Simulation summary

Formula, Space group, Case, Theory, Remark, Result, lab value
ZrNbSe2Te2, #164, at the lattice parameters of ZrTiSe2Te2, rev-vdW-DF2, -, second-order elastic constant C33 59.72 GPa; second-order elastic constant C44 24.69 GPa; Poisson's ratio (Voigt–Reuss–Hill average) 0.214, -
MgZnGeO4, #8, -, r²SCAN, -, crystal density 4.822 g/cm^3; nearest-neighbor distance averaged over all atoms 1.887 angstrom; lattice parameter a 10.96 angstrom; b-axis length 3.052 angstrom; c-axis lattice parameter 4.972 angstrom; β (conventional cell) 110.5 deg, -
intermetallic Ni6ZnSn, #187, -, PBEsol+DMFT, -, highest long-lived on-site d-electron moment in the paramagnetic (PM) phase 0.169 μ_B; largest instantaneous d-shell magnetic moment 0.988 μ_B; QP mass enhancement 1.813, -
CaPdGa, P21/c, -, HISS, -, computed Eg 0.00 eV, -
intermetallic VCu3, #194, at the lattice parameters of VPd3, GGA-PBEsol, -, computed Eg 0.00 eV, -
SrMnIn3, Pm-3m, +2% uniaxial strain along [001], N12-SX, -, magnetic moment 0.00 μ_B/atom, -
beryllium zinc selenide BeZn4Se5, #82, -, r²SCAN, -, CBM effective mass 0.15 mₑ, -
EuAuP, I-4m2, -, GGA-PBEsol, -, E_f -0.94 eV per atom, -
sodium cadmium chloride NaCdCl3, #148, -, MACE-MPA-0 (machine-learned potential), -, E_f -1.50 eV per atom, -
velikite (Cu2HgSnS4), -, at p = 2 GPa, DFT-LDA, -, volume per atom 19.8 Å³ per atom, -
Ni4Sn3Bi, Cm, -, SG4, -, computed Eg 0.00 eV, -
Ga3Al2P4Sb, #44, -, GGA-PBEsol, -, CBM effective mass 0.19 mₑ, -
intermetallic Au5In2, #66, -, WC, -, density of electronic states g(E) within roughly 0.4 eV on either side of the Fermi level 0.312 states/eV per atom, -
Ca3HfRh8, P3m1, -, GGA-PBEsol, -, volume per atom 16.8 Å³ per atom, -
calcium manganese bismuth oxide Ca3MnBi2O9, #164, -, GGA-PBEsol, without LO-TO splitting, top zone-centre optical mode 659 cm^-1, -
Na2YScTe4, P2/m, -, GGA-PBEsol, -, transverse sound velocity vt of the polycrystalline aggregate 2.034 km/s; elastic Debye temperature θD 217.8 K, -
Cs2K3AuO2Te, #115, -, GGA-PBEsol, -, E_f -1.04 eV per atom, -
tantalum manganese germanide TaMnGe, #189, -, WC, doubtful: it includes the strain energy of another functional's geometry, E_f -0.33 eV per atom, -
chalcopyrite copper indium ditelluride, -, under biaxial strain of -1% in the (001) plane, r2SCAN0, -, computed Eg 1.84 eV, "unstrained CuInTe2 (I-42d): band gap 0.97 eV (single crystal, 293 K, absorption edge from transmission and reflection)"
Cd2AlNS2, #36, -, PET-MAD-S 1.6 (machine-learned potential), -, E_f -0.90 eV per atom, -
Na2CuCl3, I4/mmm, -, HSE, -, CBM effective mass 0.38 mₑ, -
Tl2LiMnH6, P-3m1, at 4 GPa, DFT-LDA, -, magnetic moment 0.19 μ_B/atom, -
Fe2NiPdTe8, C2/m, -, PBEsol+DMFT, -, highest long-lived on-site d-electron moment in the paramagnetic (PM) phase 0.664 μ_B; largest instantaneous d-shell magnetic moment 1.745 μ_B; QP mass enhancement 1.481, -
intermetallic La3Cu, #44, -, BEEF-vdW, -, density of electronic states g(E) within roughly 0.2 eV on either side of the Fermi level 1.236 states/eV per atom; Fermi velocity averaged over the Fermi surface 2.448 10⁵ m/s, -